First-principles data

Crystal & Symmetry & Case & Functional & Remark & Result & measured \\
\hline
L12-ordered CrPt3 & - & (001)-plane biaxial strain: +1.5%, cell clamped out of plane & r²SCAN+SOC & - & calculated band gap 0.00 eV & - \\
tetragonal CsMg4PAs2 & P4/mmm, No. 123 & under 4.5 GPa & HSE06 hybrid DFT & without LO-TO splitting & highest zone-center phonon frequency 346 cm-1 & - \\
orthorhombic LaPdZn2Si & Imm2, No. 44 & - & PET-OMat-S (machine-learned potential) & - & lowest optical phonon at the zone centre (negative if imaginary) 61.33 cm⁻¹ & - \\
wurtzite-stannite CZSiS & - & +2.25% [001] uniaxial strain & r2SCAN meta-GGA & - & energy relative to the unstrained cell 4.170 meV/atom; uniaxial stress, positive in tension 3.313 GPa & - \\
Cs2Ga2As2O & C2/m & - & HSE06 hybrid DFT & - & calculated smallest direct gap 1.761 eV & - \\
orthorhombic Ca2La2Zn & Cmcm, No. 63 & - & HSE06 hybrid DFT & - & formation energy -0.06 eV/atom & - \\
tetragonal Pt2NiRu5 & I4/mmm, No. 139 & - & PET-OMat-S (machine-learned potential) & - & bulk modulus 268 GPa & - \\
monoclinic PbSi4O9 & C2, No. 5 & - & GGA-PBEsol & doubtful & mean electron effective mass 1.42 m_e & - \\
Sr5Te3SSe & Cm & - & SevenNet-0 (machine-learned potential) & - & shear modulus (Hill average) 18.22 GPa; Young's modulus (Hill average) 46.47 GPa; highest zone-centre vibration of the computed cell 178.8 cm⁻¹; energy of mixing from Sr5S4Se and Sr5Te4Se in the C2/m structure 15.98 meV/atom; Poisson's ratio (Hill average) 0.276; longitudinal speed of sound in a polycrystal 3.630 km/s & - \\
monoclinic LiC2O2 & C2/m, No. 12 & ε_biax = -1% in the (010) plane & r2SCAN meta-GGA & without LO-TO splitting & highest zone-center phonon frequency 1858 cm-1 & - \\
rhombohedral Y2TeH4 & R-3m, No. 166 & - & MACE-MPA-0 (machine-learned potential) & without LO-TO splitting & highest zone-center phonon frequency 1085 cm-1 & - \\
cubic Mn3InC & Pm-3m, No. 221 & - & HSE06 hybrid DFT & - & density of states within about 0.4 eV of the Fermi level 0.193 states/eV per atom; spin polarisation near the Fermi level 10.08 %; largest spin moment on one atom 3.886 μB & - \\
tetragonal yttrium oxide fluoride & - & - & GGA-PBEsol & - & calculated band gap 5.03 eV & YOF (R-3m): band gap = 7.2 eV (powder) \\
rhombohedral Cd2Zn3SSe4 & R3m, No. 160 & ε_biax = -4.5% in the (11-20) plane & Stillinger-Weber (force field) & - & lowest optical phonon at the zone centre (negative if imaginary) 47.40 cm⁻¹ & - \\
tetragonal W2Mo2GeSi7 & P4mm, No. 99 & - & MACE-MPA-0 (machine-learned potential) & - & bulk modulus 259 GPa & - \\
hexagonal ZrOsSn & P-62m, No. 189 & - & GGA-PBEsol & - & volume 18.9 Å³/atom & - \\